Computed values

Task: estimate the DFT (r2SCAN) result for a neutral vacant Ni site (Va_Ni) (5-fold site) in Sr₂RhNi₃Sb₄ [P4̄m2, No. 115] (30-atom cell).
Answer: average outward breathing displacement of the defect's nearest neighbours 0.067 angstrom and maximum host-atom displacement Δr_max 0.212 angstrom

Task: estimate the DFT (PBEsol) result for Ta₂NbMo₅(100) [I4/mmm, No. 139] (6.7 Å film).
Answer: electronic density of states near the Fermi level (within about 0.2 eV) 1.089 states/eV per atom

Task: estimate the DFT (r2SCAN) result for Au₂Sn₃(101̄1) [R3̄c, No. 167] (11.7 Å film).
Answer: electron work function 4.48 eV

Q: What does r²SCAN+D3(BJ)+SOC give for YRu₂Ga₂B [P4/mmm, No. 123]?
A: The electronic density of states near the Fermi level (within about 0.4 eV) is 0.335 states/eV per atom.

Q: What does BLYP give for Tl substituting for Al (Tl_Al) (site 2 of 2) in In₄GaAl₃P₈ [Cm, No. 8] (1 in 6) (remark: doubtful: it includes the strain energy of another functional's geometry)?
A: The substitution energy E_sub is 2.36 eV.

Task: estimate the r²SCAN+rVV10 result for PtSnMoS₆ [P312, No. 149] (remark: doubtful: the gap is so narrow that the bands may be inverted).
Answer: conduction-band effective mass 0.74 m₀

Task: estimate the hybrid DFT (HSE06) result for Mg substituting for Sn in Sn2TiO4 [P42/mbc] (1 in 8).
Answer: computed largest energy gap near the Fermi level 2.070 eV and computed E_gap (HOMO-LUMO) 2.070 eV
Experimentally, undoped Sn2TiO4 (P42/mbc) has a band gap of 1.5 eV (powder, surface photovoltage spectroscopy).

Task: estimate the SOGGA result for CaMgAgGaSe₄ [I4̄, No. 82].
Answer: speed of sound (shear waves, polycrystal) 1.357 km s⁻¹ and θD from the mean sound velocity 153.2 K